Calculated properties

formula & symmetry & case & functional & remark & ΔE_f [eV/atom] & experiment \\
\hline
In3ScO6 & R-3 & R-3 order with 50% unlike pairs & PBE & - & -2.03 & - \\
Sc4AlN5 & #139 & - & PBE & - & -1.70 & - \\
NbWMoSi6 & #42 & - & revTPSS & doubtful: it includes the strain energy of another functional's geometry & -0.59 & - \\
SbI3 & P-31m & - & r2SCAN & doubtful: it includes the strain energy of another functional's geometry & -0.55 & SbI3 (R-3): formation enthalpy = -100.4 kJ/mol (298 K) \\
ScGe2InTe5 & #156 & - & LAK & doubtful: it includes the strain energy of another functional's geometry & -0.38 & - \\
Ca5NiAl4P5 & P3m1 & - & PBE & - & -0.72 & - \\
InVP2Cl2 & #187 & - & SCAN & doubtful: it includes the strain energy of another functional's geometry & -0.51 & - \\
SbAl2NP2 & #119 & - & PBE+D3 & doubtful: it includes the strain energy of another functional's geometry & -0.25 & - \\